First-principles data

r²SCAN run on Pb3C2Ge (P63mc) (remark: doubtful: it includes the strain energy of another functional's geometry) finished: enthalpy of formation = 1.15 eV/atom
PBE+U run on RbKVF5 (C2/m) finished: enthalpy of formation = -3.20 eV/atom
DFT-LDA run on Ta2Ag (P-3m1) finished: enthalpy of formation = 0.35 eV/atom
optB86b-vdW run on ZrN (P63/mmc), started as P63/mmc finished: enthalpy of formation = -1.94 eV/atom; vs measured: ZrN (Fm-3m): formation enthalpy -87 kcal/mol (298 K)
r²SCAN run on HfTi2VSe8 (Pmmm) (remark: doubtful: it includes the strain energy of another functional's geometry) finished: enthalpy of formation = -1.08 eV/atom
SevenNet-l3i5+D3(BJ) (machine-learned potential) run on LaScF6 (P-3m1) finished: enthalpy of formation = -3.99 eV/atom
AM05 run on ZrReSi (P-62m) (remark: doubtful: it includes the strain energy of another functional's geometry) finished: enthalpy of formation = -0.84 eV/atom
PBEsol+D3(BJ) run on silica (Ama2) finished: enthalpy of formation = -2.88 eV/atom; vs measured: SiO2 (phase not stated): formation enthalpy -910.9 kJ/mol (298.15 K, solid)
GGA-PBEsol run on SnPbZr2O6 (P4/mmm) (remark: doubtful: it includes the strain energy of another functional's geometry) finished: enthalpy of formation = -2.42 eV/atom
PET-OMat-S (machine-learned potential) run on ordered Sn0.5Ge0.5S (Pmc21) (remark: doubtful: it includes the strain energy of another functional's geometry) finished: enthalpy of formation = -0.35 eV/atom
LAK run on tetratantalum hafnium pentacarbide (Immm) (remark: doubtful: it includes the strain energy of another functional's geometry) finished: enthalpy of formation = -0.77 eV/atom
PET-OMAD-S (machine-learned potential) run on Hf3Si3N8 (P-6) finished: enthalpy of formation = -1.27 eV/atom
TPSS run on InGa3Al2Sb6 (P3m1) finished: enthalpy of formation = -0.10 eV/atom
PBE+U run on K3ScV2O8 (P-3m1) finished: enthalpy of formation = -2.71 eV/atom
DFT-LDA run on In2GaP2As (I-4m2) finished: enthalpy of formation = -0.25 eV/atom
DFT-LDA run on Cd5S4Te (I4/m) finished: enthalpy of formation = -0.49 eV/atom
PBE+U run on Ag2VOF5 (P31) finished: enthalpy of formation = -2.12 eV/atom
PET-OMAD-S (machine-learned potential) run on ordered Mg0.5Zn0.5S0.5Se0.5 (R3m) finished: enthalpy of formation = -0.90 eV/atom
PET-OMat-S (machine-learned potential) run on InB2N3 (C2/m) (remark: doubtful: it relaxed to a cell whose proportions differ from the given one's by over 8%) finished: enthalpy of formation = -0.39 eV/atom
GGA-PBEsol run on Li4YNbO6 (C2) finished: enthalpy of formation = -2.67 eV/atom
SevenNet-0 (machine-learned potential) run on Co4InBi (P-6m2) finished: enthalpy of formation = 0.34 eV/atom
SevenNet-0 (machine-learned potential) run on MgAl2O4 (Imma) finished: enthalpy of formation = -2.97 eV/atom; vs measured: MgAl2O4 (spinel, Fd-3m): formation enthalpy -2299.9 kJ/mol
DFT-LDA run on stannous fluoride (Fm-3m) finished: enthalpy of formation = -2.58 eV/atom; vs measured: SnF2 (C2/c): formation enthalpy -672.1 kJ/mol (at 298 K, by solution calorimetry)
PET-OMat-S (machine-learned potential) run on RuNiSi2 (P4/mmm) finished: enthalpy of formation = -0.43 eV/atom
GGA-PBEsol run on Ce3TiO8 (C2/m) finished: enthalpy of formation = -3.26 eV/atom
PET-MAD-S 1.6 (machine-learned potential) run on YSc2GaN4 (I-4m2) finished: enthalpy of formation = -1.53 eV/atom
PBE+D3 run on gallium nitride (P63/mmc) finished: enthalpy of formation = 0.02 eV/atom; vs measured: GaN (P63mc): formation enthalpy -130 kJ/mol (a quantity whose measured values have been debated)
PET-OMAD-S (machine-learned potential) run on β-TiPt finished: enthalpy of formation = -0.76 eV/atom
r²SCAN run on FeCo3Ni3Ge (P4mm) (remark: doubtful: it includes the strain energy of another functional's geometry) finished: enthalpy of formation = -0.08 eV/atom
GGA-PBEsol run on CoPd2NiGe4 (Pm) finished: enthalpy of formation = -0.39 eV/atom
PBE+U run on Ni2TiVO6 (R3) finished: enthalpy of formation = -2.28 eV/atom
GGA-PBEsol run on Pb3ZrHf2O9 (Amm2) finished: enthalpy of formation = -2.63 eV/atom